Computed values

Zr2NiP [P21/m]
functional: GGA-PBE
cell volume per atom: 16.8 A^3/atom

antifluorite dilithium selenide
functional: PBEsol+D3
cell volume per atom: 17.1 A^3/atom
measured: volume = 18.05 Å³/atom (diffraction)